{"compound": "Cs₂RbF₃", "space_group": "I4/mmm", "method": "GGA-PBE", "volume [Å³ per atom]": 27.1}
{"compound": "alpha-PbO2-type SnO2", "space_group": "Pbcn", "method": "PET-OMat-S (machine-learned potential)", "shear modulus (Hill average) [GPa]": 77.18, "Young's modulus (Hill average) [GPa]": 200.6, "Poisson's ratio (Hill average)": 0.299, "longitudinal speed of sound in a polycrystal [km/s]": 6.324, "transverse speed of sound in a polycrystal [km/s]": 3.383, "elastic Debye temperature [K]": 486.4, "measured": "SnO2 (P42/mnm): shear modulus = 98 GPa (polycrystal, ultrasonic), Young's modulus = 236 GPa (298 K), longitudinal speed of sound = 7.05 km/s, transverse speed of sound = 3.75 km/s (polycrystal, ultrasonic); SnO2 (rutile, P42/mnm): Poisson's ratio = 0.294 (298 K, Hill average from single-crystal constants, ultrasonic pulse), Debye temperature = 563 K"}
{"compound": "SnGe3O8", "space_group": "C2/m", "system": "+1% biaxial strain in the (001) plane, other dimensions held", "method": "SevenNet-0 (machine-learned potential)", "energy relative to the unstrained cell [meV/atom]": 2.998, "mean in-plane stress, positive in tension [GPa]": 4.523}
{"compound": "MnFeNi₂", "space_group": "Pmmm", "system": "-2.4% biaxial strain in the (001) plane", "method": "GGA-PBEsol", "longest distance from Mn to its first shell of neighbours [Å]": 2.515, "strain normal to the (001) plane [%]": 1.654}
{"compound": "Mn6O7F5", "space_group": "Cm", "method": "PBE+U", "largest spin moment on one atom [μB]": 3.910}
{"compound": "InGaAl₂P₄", "space_group": "R3m", "method": "revPBE+D3(BJ)", "calculated band gap [eV]": 1.33}
{"compound": "CdCoF₄", "space_group": "Cmmm", "method": "vdW-DF-cx", "formation energy [eV per atom]": -1.98}
{"compound": "SiSn", "space_group": "Pm3̄m", "method": "r2SCAN meta-GGA", "formation energy [eV per atom]": 0.67}
{"compound": "wurtzite ZnTe", "space_group": "P63mc", "system": "-0.5% biaxial strain in the (0001) plane", "method": "HSE06@PBE", "calculated smallest direct gap [eV]": 1.938, "measured": "ZnTe (P63mc): band gap = 2.3 eV (nanostructure, micro-photoluminescence of single nanowires at room temperature)"}
{"compound": "Si-III", "method": "GGA-PBE", "bulk modulus [GPa]": 85, "measured": "bulk modulus = 117 GPa (Si-III (bc8), pressure derivative fixed at 5, compression)"}
{"compound": "Li₅V₂O₆", "space_group": "Cc", "method": "PBE+U", "largest spin moment on one atom [μB]": 1.860}
{"compound": "SbGaAlP₃", "space_group": "Imm2", "method": "GGA-PBEsol", "formation energy [eV per atom]": -0.06}
{"compound": "Sn₅Bi₃", "space_group": "R3m", "method": "LAK", "calculated band gap [eV]": 0.00}
{"compound": "TiHfGe2", "space_group": "P-6m2", "method": "GGA-PBEsol", "density of states at the Fermi level [states/eV per atom]": 0.763, "mean Fermi velocity [10⁵ m/s]": 4.079, "shear modulus (Hill average) [GPa]": 59.94, "Young's modulus (Hill average) [GPa]": 155.3, "Poisson's ratio (Hill average)": 0.295, "longitudinal speed of sound in a polycrystal [km/s]": 4.794}
{"compound": "TaNb₅C₆", "space_group": "P6̄", "system": "+1% biaxial strain in the (0001) plane", "method": "r2SCAN meta-GGA", "density of states within about 0.4 eV of the Fermi level [states/eV per atom]": 0.493, "energy relative to the unstrained cell [meV/atom]": 2.583, "mean in-plane stress, positive in tension [GPa]": 3.324}
{"compound": "CdBe2N2", "space_group": "P-3m1", "method": "PET-MAD-S 1.6 (machine-learned potential)", "bulk modulus [GPa]": 183}
{"compound": "Ca₂CdZnS₄", "space_group": "P4/mmm", "method": "DFT-LDA", "remark": "doubtful", "density of states within about 0.2 eV of the Fermi level [states/eV per atom]": 0.071}
{"compound": "Ge2Si5C5", "space_group": "P3m1", "method": "DFT-LDA", "remark": "doubtful: it includes the strain energy of another functional's geometry", "formation energy [eV per atom]": 0.53}
{"compound": "MnPtF4", "space_group": "I4/mcm", "method": "PBE+U", "formation energy [eV per atom]": -2.02}
{"compound": "Ge", "space_group": "Ia3̄", "method": "SevenNet-l3i5 (machine-learned potential)", "bulk modulus [GPa]": 50, "measured": "Ge (diamond, Fd-3m): bulk modulus = 75 GPa (300 K)"}
{"compound": "SnCu3Hf4O12", "space_group": "Im-3", "method": "MACE-MPA-0 (machine-learned potential)", "bulk modulus [GPa]": 194}
{"compound": "RuNi", "space_group": "R3̄m", "system": "+1% biaxial strain in the (0001) plane", "method": "optB88-vdW", "density of states within about 0.2 eV of the Fermi level [states/eV per atom]": 1.449, "mean Fermi velocity [10⁵ m/s]": 3.509, "energy relative to the unstrained cell [meV/atom]": 4.136, "mean in-plane stress, positive in tension [GPa]": 4.932}
{"compound": "Pr₂Ni₂O₅", "space_group": "Pbam", "method": "PBE+U", "formation energy [eV per atom]": -2.52}
{"compound": "HfMo₅N₆", "space_group": "P3̄1m", "method": "MACE-MPA-0 (machine-learned potential)", "shear modulus (Hill average) [GPa]": 170.4, "Young's modulus (Hill average) [GPa]": 444.0, "elastic constant C11 [GPa]": 551.7, "elastic constant C12 [GPa]": 253.7, "elastic constant C13 [GPa]": 255.6, "elastic constant C33 [GPa]": 773.6}